Computed values

[r2SCAN+rVV10, for the best-conducting or the mean polarisation] MgHf3S6 (C2/m): first plasmon energy E_p (best-conducting or mean polarisation) = 1.68 eV
[r2SCAN+rVV10] KAu8Ga14 (P-3m1): ΔE_f = -0.20 eV per atom
[r2SCAN] (11-26)-oriented Y2ZrBeB5 surface (P-6m2): E_surf = 2.00 J m-2
[r2SCAN] BaMgPt2O6 (Cmcm): ΔE_f = -1.69 eV per atom
[r2SCAN+rVV10] CuTeSeI (P21/c): bulk modulus B = 19 GPa
[r2SCAN] (02-21)-oriented SnO surface (R-3): ionization potential = 4.94 eV; vs expt.: SnO (P4/nmm): ionisation energy = 4.65 eV (film, p-type, measured in air, photoelectron spectroscopy in air)
[r2SCAN+rVV10] (01-11)-oriented Na2SO3 surface (P-3): E_surf = 0.58 J m-2
[HSE06] beta-MnSe: theoretical E_g = 3.26 eV; vs expt.: MnSe (F-43m): band gap = 3.4 eV (film)